Computed values

With PBEsol, we obtain for PdHgO2 (P2_1/c) a volume per atom of 14.5 Å3/atom.
Calculations on Pb6C5Ge (P3m1) with rVV10 yield a formation energy per atom of 1.29 eV per atom.
With HSE06, we obtain for cubic perovskite lead metastannate (started as Pm-3m) a calculated band gap of 2.69 eV. Experimentally, PbSnO3 (Fd-3m) has a band gap of 2.8 eV (powder, UV-vis diffuse reflectance).
With LDA, we obtain for TaMo3S8 (Imm2) (remark: doubtful: it includes the strain energy of another functional's geometry) a formation energy per atom of -1.18 eV per atom.
Calculations on Mg2SeTe (R3m) with PET-OMat-S (machine-learned potential) yield a min. optical phonon freq. at Γ (imag. as negative) of 43.95 cm-1.
With LDA, we obtain for WNi (P4/mmm) (+1.6% biaxial strain in the (001) plane, other dimensions held) a min. optical phonon freq. at Γ (imag. as negative) of 171.5 cm-1.
Calculations on VFeP2S6 (C2) (+1% biaxial strain in the (001) plane) with rVV10 yield a maximum site-projected spin moment of 2.990 μB, an energy difference ΔE with respect to the unstrained lattice of 1.744 meV per atom and an average in-plane stress (tensile positive) of 1.413 GPa.
Calculations on zinc-blende AlP (F-43m) with PET-OMAD-S+D3(BJ) (machine-learned potential) yield a volume per atom of 20.0 Å3/atom.
With PBEsol, we obtain for ScCuSTe (Pmm2) a min. optical phonon freq. at Γ (imag. as negative) of 85.95 cm-1.
With PBE, we obtain for Ga2B2N3As (Pmm2) a calculated band gap of 1.17 eV.
Calculations on TaNbCo4 (F-43m) with PBEsol (remark: doubtful) yield a maximum site-projected spin moment of 0.143 μB.
With PBE+D3(BJ), we obtain for ordered Ge0.5Si0.5O2 (Ima2) (at 6 GPa) a calculated band gap of 4.10 eV.
Calculations on carbon dioxide (P3_121) with CHGNet 0.3.0 (machine-learned potential) yield a total energy with respect to the P41212 structure of 88.20 meV per atom.
Calculations on MnFeCoNi (Pmm2) (+0.8% biaxial strain in the (001) plane) with PBEsol yield a calculated band gap of 0.00 eV.
With SevenNet-l3i5+D3(BJ) (machine-learned potential), we obtain for MgCd3Zn2Te6 (P3m1) (+1% biaxial strain in the (0001) plane) a volume per atom of 32.8 Å3/atom.
Calculations on Ge2V2O5 (P-3m1) with rev-vdW-DF2 yield a lattice parameter a of 2.882 Å, a cell parameter along the c axis of 14.99 Å, a crystal density of 5.041 g/cm3 and an average nearest-neighbor distance of 2.060 Å.
Calculations on InAl2Sb3 (P3m1) (at 1.5 GPa) with PBEsol yield a calculated band gap of 0.83 eV.
Calculations on Y6ScGaN8 (P2/m) (+2.4% biaxial strain in the (001) plane) with PBE yield a calculated minimum direct energy gap of 0.298 eV.
With vdW-DF-C09, we obtain for ordered W0.25Mo0.75S2 (Imm2) (+1% biaxial strain in the (010) plane) (remark: doubtful) an average electron effective mass of 0.62 m0.
With PBE, we obtain for W6PtPd (P4/mmm) a formation energy per atom of 0.10 eV per atom.
Calculations on Co2CS (Pmn2_1) (-1.5% biaxial strain in the (010) plane) with PBE yield a lattice parameter a of 2.721 Å, a unit-cell parameter b of 6.265 Å, a crystal density of 6.140 g/cm3, an average nearest-neighbor distance of 1.960 Å, a d_min(C–first shell) of 1.822 Å and a longest C–neighbour distance in the first coordination sphere of 1.957 Å.
Calculations on Ni4PbMn3O12 (Im-3) with PBE+U yield a volume per atom of 10.2 Å3/atom.
With PBEsol, we obtain for spinel CoNi2S4 (Fd-3m) a lattice parameter a of 9.240 Å, a crystal density of 5.128 g/cm3, an average nearest-neighbor distance of 2.144 Å, a d_min(Co–first shell) of 2.100 Å and a longest Co–neighbour distance in the first coordination sphere of 2.100 Å. As measured, CoNi2S4 (Fd-3m) has a = 9.418 Å (spinel).
With PBEsol, we obtain for SrPbTi2O6 (Pmm2) a crystal density of 6.646 g/cm3, an average nearest-neighbor distance of 2.027 Å, a lattice parameter a of 3.895 Å, a unit-cell parameter b of 7.802 Å, a cell parameter along the c axis of 4.000 Å and a ⟨d⟩ from the Sr site to its 12 NNs of 2.761 Å.
Calculations on CeHf (R-3m) with PET-OMat-S (machine-learned potential) yield a volume per atom of 25.0 Å3/atom.
Calculations on RuSi (P213) (on the lattice of CoSi) with PBEsol0 (remark: doubtful) yield a calculated minimum direct energy gap of 1.278 eV.
With r2SCAN, we obtain for PbHfO2S (P4/mmm) (at 3 GPa) (remark: doubtful) a m_h* (harmonic average over directions) of 0.287 m0.
Calculations on SiSSe (P3m1) with LDA yield a volume per atom of 19.0 Å3/atom.
Calculations on TiMoNi3Al3 (R3m) with PET-OMat-S (machine-learned potential) (remark: without LO-TO splitting) yield an ω_max(Γ) of 328 cm-1.
Calculations on Pd3NiGe2Si2 (Pm) (+1% biaxial strain in the (001) plane) with PBE yield a volume per atom of 15.5 Å3/atom.
Calculations on Ti2W5 (Fmmm) (-1% uniaxial strain along [100]) with PET-OMAD-S (machine-learned potential) yield an energy difference ΔE with respect to the unstrained lattice of 1.035 meV per atom and a σ (uniaxial, tension positive) of -2.126 GPa.
Calculations on α-titanium (P6_3/mmc) (-2.4% biaxial strain in the (10-10) plane, other dimensions held) with rev-vdW-DF2 yield a calculated band gap of 0.00 eV. In experiments on unstrained Ti (P63/mmc), the band gap is 0 eV (a metal, no gap).